GGA-PBE gives Ta₃VO₁₀ (Amm2, orthorhombic) (remark: doubtful) a hole mass (harmonic mean over directions) of 3.805 m_e.
GGA-PBEsol predicts that beta′-AgZn has a volume of 15 Å³ per atom. As measured, AgZn (Pm-3m) has a volume of 15.72 Å³/atom (diffraction).
GGA-PBEsol gives Ge2Si (Imm2) (at 2 GPa) a longest distance from Ge to its first shell of neighbours of 2.434 Å and a change in volume of -2.411 %.
r²SCAN gives ScLuO₃ (R3, rhombohedral) a volume of 13 Å³ per atom.
GGA-PBE predicts that Cu₄AlGa₃O₈ (P3̄m1, trigonal) has a density of 5.785 g/cm³, a mean distance to the nearest neighbour of 1.903 Å, a lattice constant a of 2.981 Å, a lattice constant c of 23.06 Å and a mean distance from the Al site to its 6 nearest neighbours of 1.963 Å.
GGA-PBE gives InAl2PAs2 (Imm2) (-2.4% biaxial strain in the (010) plane) a computed smallest direct gap of 1.352 eV.
GGA-PBE predicts that a free-standing 2D crystal of Bi₂Se₂Te has an electron affinity of 4.9 eV.
MACE-MPA-0 (machine-learned potential) predicts that Sr₂ZrHfO₆ (P4mm, tetragonal) has a lowest optical phonon at the zone centre (negative if imaginary) of 40.43 cm⁻¹.
PBE+D3(BJ) gives MoReS₄ (P6̄m2, hexagonal) (pressure: 1.5 GPa) a change in volume of -2.624 %.
GGA-PBEsol predicts that InAlO3 (P63/mmc) (+1% uniaxial strain along [0001], other dimensions held) has a mean distance to the nearest neighbour of 1.948 Å, a shortest distance from In to its first shell of neighbours of 2.181 Å and a longest distance from In to its first shell of neighbours of 2.181 Å.
LDA gives Te₂MoO₉ (Cmmm, orthorhombic) (remark: doubtful: it includes the strain energy of another functional's geometry) a formation energy of -1.4 eV per atom.
GGA-PBEsol predicts that Pb6SSe2Te3 (C2/m) has a lattice constant a of 7.641 Å, a lattice constant b of 13.23 Å, a lattice constant c of 7.632 Å, a density of 8.293 g/cm³, a mean distance to the nearest neighbour of 3.052 Å and a β of the conventional cell of 109.5 °.